MoWS₂Se₂ in P6̄m2, ε = +1% along [11̄00], all other strain components zero by B3LYP → calculated band-gap energy 1.28 eV [measured: MoWS2Se2 (alloy, P63/mmc): optical gap 1.74 eV (nanostructure, UV-Vis absorbance)]
Mo₂WNb₂ in R3̄m, -1% isotropic strain within the (0001) plane by PET-OMAD-S (machine-learned potential) → strain energy per atom 2.643 meV/atom, mean in-plane stress (negative in compression) -2.612 GPa
Al₆WNb in P4/mmm, 16 GPa by WC → density of states within about 0.2 eV of the Fermi energy 0.412 states/eV per atom
AlTaN₂ in P6̄, constrained to the TaVN₂ lattice by PBE → ⟨dNN⟩ 2.018 Å, mean radius of the first coordination shell around the aluminum site 2.061 Å
B₂NAs in R3m by PET-MAD-S 1.6 (machine-learned potential) → volume per atom 9.8 A^3/atom
cubic ZrCoF₆ by HSE06 → maximum local spin moment 2.697 Bohr magnetons
GaCuCl₄ in P2/m by r2SCAN+D3(BJ) (remark: doubtful) → reciprocal of the direction-averaged inverse hole effective mass 5.235 m0
CdZnGe₂O₆ in R3 by PBE (remark: doubtful) → unit cell dimension c 14.65 Å, average Zn-site bond length (6 nearest neighbors) 2.246 Å
L10 ZnNi, -1.6% isotropic strain within the (001) plane by PET-OMAD-S (machine-learned potential) (remark: without LO-TO splitting) → highest-frequency Γ mode without LO–TO splitting 267 cm⁻¹
ZrFePTe₂, two-dimensional crystal by WC (remark: doubtful) → density of states within about 0.2 eV of the Fermi energy 0.518 states/eV per atom
WMo3N4 in P-3m1 by PBE → lowest Γ-point phonon frequency excluding acoustic modes (imaginary reported as negative) 88.09 cm⁻¹
B₂NP in P3m1 by r2SCAN → calculated band-gap energy 0.67 eV
Sn₃ZrS₄Se₄ in P3m1, +1.2% isotropic strain within the (0001) plane by PBE+D3(BJ) → out-of-plane strain normal to (0001) -0.880 %
TiCsSSe in Pmm2 by LDA → net magnetic moment μ 0.22 μB per atom
Ge₃N₂P₂ in P2₁/m by PBEsol → lowest Γ-point phonon frequency excluding acoustic modes (imaginary reported as negative) 48.62 cm⁻¹
VTaO₅ in I4mm by PBEsol → mass per unit volume 4.375 g/cm3, ⟨dNN⟩ 1.796 Å, unit cell dimension a 5.085 Å, unit cell dimension c 9.158 Å, average V-site bond length (5 nearest neighbors) 1.789 Å